Calculated properties

Formula, Symmetry, System, Method, Remark, Work function [eV], measured
Nb2AsP, Pmm2, "(1 0 0) surface, t_film = 8.4 Å", HSE06 hybrid DFT, -, 4.88, -
epsilon-TiH2, I4/mmm, "(1 0 1) surface, t_film = 7.6 Å", DFT-LDA, -, 4.49, -
PtNiSi2, Pmn2_1, "(1 0 0) surface, t_film = 3.5 Å", DFT (PBE), -, 4.58, -
Sn2Si3C2Ge3, Cm, "(0 1 0) surface, t_film = 7.5 Å", DFT (PBE), -, 4.44, -
Ru2PtNi, Cm, "(0 1 0) surface, t_film = 5.3 Å", DFT (PBEsol), -, 4.90, -
AuSn4, Ccce, "(110) surface, 11.4 Å film", DFT-LDA, -, 4.38, -
RuFe2Pd, P4/mmm, "(1 1 0) surface, t_film = 6.3 Å", DFT (PBEsol), not the ground state, 4.89, -
Nb, -, "(001) film, about 10 Å thick, with Ta for the outermost Nb", DFT (PBEsol), -, 3.80, -
NbRu2Al, P4/mmm, "(1 1 0) surface, t_film = 4.3 Å", MS2, -, 4.62, -
CGeSi4, Imm2, "(1 0 0) surface, t_film = 5.4 Å", DFT (PBEsol), -, 4.94, -
bcc Li, -, "(1 1 0) surface, t_film = 14.6 Å", r2SCAN meta-GGA, -, 3.20, "Li (bcc, Im-3m): work function 2.93 eV (298 K)"
NiSi, Pmmn, "(0 0 1) surface, t_film = 4.7 Å", RPBE, -, 4.42, NiSi (Pnma): work function 4.7 eV
Li5Bi, R32, "(10-10) surface, 6.1 Å film", DFT (PBEsol), -, 2.45, -
beta-MoB, Cmcm, "(001) surface, 10.7 Å film", DFT (PBEsol), -, 4.39, -
CoNiSi, Pnma, "(001) surface, 10.5 Å film", DFT (PBE), -, 4.54, -
CoNi4, C2/m, "(001) surface, 5.2 Å film", DFT (PBEsol), -, 4.69, -
MnCoPtNi, Pmm2, "(1 1 0) surface, t_film = 6.4 Å", DFT (PBEsol), -, 5.01, -
Cu2ZrP2, P-3m1, "(0001) surface, t_film = 18.3 Å", DFT-LDA, -, 4.86, -
TaNbC2, R-3m, "(11-20) surface, t_film = 4.7 Å", DFT (PBEsol), -, 4.35, -
VSSe, P3m1, "sheet, 2 layers", DFT-LDA, -, 5.21, -
Zr2CN, P4/nmm, "(1 0 0) surface, t_film = 9.8 Å", DFT (PBEsol), -, 3.02, -
Pd, Fm-3m, "(111) surface, 4.5 Å film", DFT (PBEsol), -, 5.36, work function 5.55 eV ((111) face)
Ti2SiGe, C2/m, "(1 0 0) surface, t_film = 6.5 Å", DFT-LDA, -, 3.90, -
YCu2, Imma, "(100) surface, 6.4 Å film", DFT-LDA, -, 3.98, -
LaRhGe3, I4mm, "(1 0 0) surface, t_film = 8.9 Å", optB88-vdW, -, 4.03, -
TaSe2, -, "antimony on the tantalum site (Sb_{Ta}) in a sheet, doped with 8.33% antimony", DFT (PBEsol), -, 5.48, -
TiSi, Cmmm, "(010) surface, 12.4 Å film", DFT (PBEsol), -, 3.65, -
B20 PtAl, P213, "(001) surface, 9.7 Å film", r2SCAN meta-GGA, -, 4.55, -
MgAg3, I4/mmm, "(100) surface, 4.1 Å film", DFT (PBE), -, 4.21, -
rock-salt AlAs, Fm-3m, "(001) surface, 13.1 Å film", rSCAN, -, 4.92, -
Ni4GeSi, Pmn2_1, "(1 0 0) surface, t_film = 3.7 Å", DFT-LDA, -, 4.84, -
SrLaCuO4, I4mm, "(1 0 0) surface, t_film = 9.5 Å", DFT-LDA, -, 4.39, -